{"formula": "TaCuGa2", "sg": "P4/mmm, No. 123", "xc": "MS2", "mean atomic volume [Å3/atom]": 14.3}
{"formula": "Co3Ni2Cu2", "sg": "R3m, No. 160", "case": "under 6 GPa pressure", "xc": "EAM (force field)", "mean atomic volume [Å3/atom]": 10.9}
{"formula": "scheelite scandium vanadate", "case": "biaxial ε∥ = -0.5%, (001) plane", "xc": "SevenNet-l3i5 (machine-learned potential)", "mean atomic volume [Å3/atom]": 10.8, "expt.": "unstrained ScVO4 (I41/amd): volume = 11.72 Å³/atom (diffraction)"}
{"formula": "PtPdSn4", "sg": "P4/mmm, No. 123", "xc": "r2SCAN", "mean atomic volume [Å3/atom]": 22.8}
{"formula": "KOsOBr4", "sg": "C2/m, No. 12", "xc": "r2SCAN+D3(BJ)", "mean atomic volume [Å3/atom]": 25.2}
{"formula": "Pt2ZnAl2", "sg": "P-3m1, No. 164", "case": "under 8 GPa pressure", "xc": "r2SCAN", "mean atomic volume [Å3/atom]": 15.3}
{"formula": "Pb5STe4", "sg": "R-3m", "case": "+0.75% biaxial strain in the (11-20) plane", "xc": "GFN1-xTB (tight binding)", "mean atomic volume [Å3/atom]": 28.8}
{"formula": "L12 VCo3", "xc": "MACE-MPA-0 (machine-learned potential)", "mean atomic volume [Å3/atom]": 11.0, "expt.": "VCo3 (P6/mmm): volume = 11.21 Å³/atom (diffraction)"}